With HSE, we obtain for Ru3Rh intermetallic (P6_3/mmc) a near-Fermi-level density of states (DOS, window half-width ≈ 0.2 eV) of 0.708 states/eV per atom.

With rVV10, we obtain for Zr2CAs (R3m) (on the lattice of Ti2CAs) a near-Fermi-level density of states (DOS, window half-width ≈ 0.2 eV) of 0.572 states/eV per atom and an avg. Fermi velocity vF of 4.270 10⁵ m/s.

With r²SCAN, we obtain for LaNiBi (P63/mmc) a near-Fermi-level density of states (DOS, window half-width ≈ 0.2 eV) of 0.407 states/eV per atom, an isotropic shear modulus μ (Hill approximation) of 22.94 GPa, an aggregate Young's modulus Y (VRH) of 62.68 GPa, a c11 of 118.5 GPa, a c12 of 95.35 GPa and a c13 of 51.66 GPa.

With r²SCAN, we obtain for LaAl2Si2 (P-3m1) (+1% biaxial strain in the (0001) plane) a near-Fermi-level density of states (DOS, window half-width ≈ 0.2 eV) of 0.362 states/eV per atom, an elastic strain energy of 1.659 meV/atom and an average in-plane normal stress (+ tensile, − compressive) of 1.207 GPa.

With LDA (VWN)+SOC, we obtain for the yttrium tantalum boride YTaB4 (P6/mmm) (on the lattice of YVB4) a near-Fermi-level density of states (DOS, window half-width ≈ 0.2 eV) of 0.141 states/eV per atom.

With LDA, we obtain for TiWCu intermetallic (P4/nmm) a near-Fermi-level density of states (DOS, window half-width ≈ 0.2 eV) of 0.537 states/eV per atom.

Calculations on HfGa2Al (I4/mmm) (on the lattice of TaGa2Al) with LDA yield a near-Fermi-level density of states (DOS, window half-width ≈ 0.2 eV) of 0.277 states/eV per atom and an avg. Fermi velocity vF of 7.117 10⁵ m/s.

Calculations on the manganese gallium carbide Mn2GaC (P6_3/mmc) (on the lattice of Mo2GaC) with HSE yield a near-Fermi-level density of states (DOS, window half-width ≈ 0.2 eV) of 0.346 states/eV per atom, a spin polarization ratio near the Fermi energy of 8.14 % and a largest local magnetic moment (spin contribution) of 3.471 μB. In experiments on Mn2GaC (P63/mmc), the ordered moment is 1.51 μB (film, 150 nm, for Mn, 300 K, neutron diffraction).

Calculations on AuLi4 intermetallic (I4/mmm) (on the lattice of AuMg4) with MS-B86bl yield a near-Fermi-level density of states (DOS, window half-width ≈ 0.2 eV) of 0.373 states/eV per atom.

Calculations on LaCuAuAg (R3m) with GGA-PBEsol yield a near-Fermi-level density of states (DOS, window half-width ≈ 0.2 eV) of 0.592 states/eV per atom, an avg. Fermi velocity vF of 4.836 10⁵ m/s, an isotropic shear modulus μ (Hill approximation) of 23.87 GPa, an aggregate Young's modulus Y (VRH) of 65.51 GPa, a c11 of 135.1 GPa and a c12 of 82.80 GPa.

With r²SCAN, we obtain for CaLaNi intermetallic (I4mm) a near-Fermi-level density of states (DOS, window half-width ≈ 0.2 eV) of 1.028 states/eV per atom, a ħω_p (directional average) of 3.456 eV, an unscreened plasma energy in the basal plane of 3.608 eV, a free-carrier plasma energy in the c direction of 3.130 eV, a (ρλ)_avg over directions of 15.61 10⁻¹⁶ Ω m² and a ρ0λ within the basal plane of 14.45 10⁻¹⁶ Ω m².

With HSE, we obtain for MgTaCo2 (P4/mmm) a near-Fermi-level density of states (DOS, window half-width ≈ 0.2 eV) of 0.347 states/eV per atom, a spin polarization ratio near the Fermi energy of -12.90 % and a largest local magnetic moment (spin contribution) of 1.578 μB.

With r²SCAN, we obtain for TiPtZn intermetallic (P4/nmm) a near-Fermi-level density of states (DOS, window half-width ≈ 0.2 eV) of 0.536 states/eV per atom, a ħω_p (directional average) of 3.321 eV, an unscreened plasma energy in the basal plane of 3.184 eV, a free-carrier plasma energy in the c direction of 3.578 eV, a (ρλ)_avg over directions of 17.10 10⁻¹⁶ Ω m² and a ρ0λ within the basal plane of 18.71 10⁻¹⁶ Ω m².

Calculations on TiZrSn2Bi2 intermetallic (P4mm) with LDA yield a near-Fermi-level density of states (DOS, window half-width ≈ 0.2 eV) of 0.539 states/eV per atom, an isotropic shear modulus μ (Hill approximation) of 61.45 GPa, an aggregate Young's modulus Y (VRH) of 150.8 GPa, a c11 of 159.8 GPa, a c12 of 71.66 GPa and a c13 of 47.51 GPa.

With HSE12, we obtain for eta-Ti3N2 (R-3m) a near-Fermi-level density of states (DOS, window half-width ≈ 0.2 eV) of 0.223 states/eV per atom.

Calculations on Ir2Ga3 intermetallic (P-3m1) with BEEF-vdW yield a near-Fermi-level density of states (DOS, window half-width ≈ 0.2 eV) of 0.564 states/eV per atom, an isotropic shear modulus μ (Hill approximation) of 45.66 GPa, an aggregate Young's modulus Y (VRH) of 124.6 GPa, a c11 of 215.2 GPa, a c12 of 116.7 GPa and a c13 of 116.8 GPa.

Calculations on the indium telluride In2Te (R-3m) (at 2 GPa) with r²SCAN yield a near-Fermi-level density of states (DOS, window half-width ≈ 0.2 eV) of 0.330 states/eV per atom.

Calculations on WHf2S2Se4 (C2) with r2SCAN+rVV10 yield a near-Fermi-level density of states (DOS, window half-width ≈ 0.2 eV) of 0.611 states/eV per atom.

With optB88-vdW, we obtain for TiNbVW intermetallic (F-43m) (+1.5% biaxial strain in the (001) plane) a near-Fermi-level density of states (DOS, window half-width ≈ 0.2 eV) of 1.721 states/eV per atom, an avg. Fermi velocity vF of 3.691 10⁵ m/s, an elastic strain energy of 5.700 meV/atom and an average in-plane normal stress (+ tensile, − compressive) of 3.470 GPa.

With WC, we obtain for WMn2Pt intermetallic (P4/mmm) a near-Fermi-level density of states (DOS, window half-width ≈ 0.2 eV) of 0.779 states/eV per atom, an avg. Fermi velocity vF of 3.827 10⁵ m/s, a spin polarization ratio near the Fermi energy of -35.71 % and a largest local magnetic moment (spin contribution) of 1.253 μB.

Calculations on W2RuNi intermetallic (Pmm2) with revTPSS (remark: doubtful: the average over energy may be far from the value at the Fermi level itself, and can even change the other way) yield a near-Fermi-level density of states (DOS, window half-width ≈ 0.2 eV) of 0.910 states/eV per atom.

Calculations on the molybdenum titanium silicide Mo2TiSi3 (Amm2) (-0.75% uniaxial strain along [010]) with GGA-PBEsol yield a near-Fermi-level density of states (DOS, window half-width ≈ 0.2 eV) of 0.159 states/eV per atom, an elastic strain energy of 0.775 meV/atom and a σ (uniaxial, tension positive) of -2.420 GPa.

With AM05, we obtain for VRuGa intermetallic (I4mm) a near-Fermi-level density of states (DOS, window half-width ≈ 0.2 eV) of 0.500 states/eV per atom, an avg. Fermi velocity vF of 3.333 10⁵ m/s, a ħω_p (directional average) of 3.477 eV, an unscreened plasma energy in the basal plane of 3.624 eV, a free-carrier plasma energy in the c direction of 3.163 eV and a (ρλ)_avg over directions of 15.89 10⁻¹⁶ Ω m².

With mBEEF, we obtain for Ge3 Pb2 Si1 (Cm) (at 6 GPa) a near-Fermi-level density of states (DOS, window half-width ≈ 0.2 eV) of 0.047 states/eV per atom.

Calculations on Hf1 Pt2 Se5 Te1 (P3m1) (-2.4% biaxial strain in the (0001) plane, other dimensions held) with r2SCAN+rVV10 yield a near-Fermi-level density of states (DOS, window half-width ≈ 0.2 eV) of 0.085 states/eV per atom.

Calculations on PrIrPt intermetallic (Imma) with GGA-PBEsol yield a near-Fermi-level density of states (DOS, window half-width ≈ 0.2 eV) of 2.540 states/eV per atom, a spin polarization ratio near the Fermi energy of 72.34 % and a largest local magnetic moment (spin contribution) of 2.002 μB.

With GGA-PBEsol, we obtain for Ga2 In2 N1 Sb3 (P3m1) (+2.4% shear strain between [11-20] and [0001]) a near-Fermi-level density of states (DOS, window half-width ≈ 0.2 eV) of 0.196 states/eV per atom, an elastic strain energy of 0.956 meV/atom and a shear component of the stress tensor of 0.488 GPa.

With r²SCAN, we obtain for MgCuAl intermetallic (Imma) a near-Fermi-level density of states (DOS, window half-width ≈ 0.2 eV) of 0.209 states/eV per atom.

Calculations on the yttrium gallium nitride Y3GaN (Pm-3m) (-0.8% uniaxial strain along [001]) with LDA yield a near-Fermi-level density of states (DOS, window half-width ≈ 0.2 eV) of 0.338 states/eV per atom, an elastic strain energy of 0.905 meV/atom and a σ (uniaxial, tension positive) of -1.733 GPa.

Calculations on the niobium vanadium ruthenium carbide NbVRuC (P-6m2) with GGA-PBEsol yield a near-Fermi-level density of states (DOS, window half-width ≈ 0.2 eV) of 0.711 states/eV per atom, an isotropic shear modulus μ (Hill approximation) of 80.24 GPa, an aggregate Young's modulus Y (VRH) of 218.5 GPa, a c11 of 400.2 GPa, a c12 of 203.2 GPa and a c13 of 169.4 GPa.

Calculations on the palladium cobalt silicide PdCo3Si4 (R3) with r2SCAN+rVV10 yield a near-Fermi-level density of states (DOS, window half-width ≈ 0.2 eV) of 0.420 states/eV per atom.

Calculations on Ir5Rh intermetallic (P4/mmm) with r²SCAN yield a near-Fermi-level density of states (DOS, window half-width ≈ 0.2 eV) of 0.927 states/eV per atom, a ħω_p (directional average) of 9.728 eV, an unscreened plasma energy in the basal plane of 9.969 eV, a free-carrier plasma energy in the c direction of 9.228 eV, a (ρλ)_avg over directions of 4.109 10⁻¹⁶ Ω m² and a ρ0λ within the basal plane of 3.888 10⁻¹⁶ Ω m².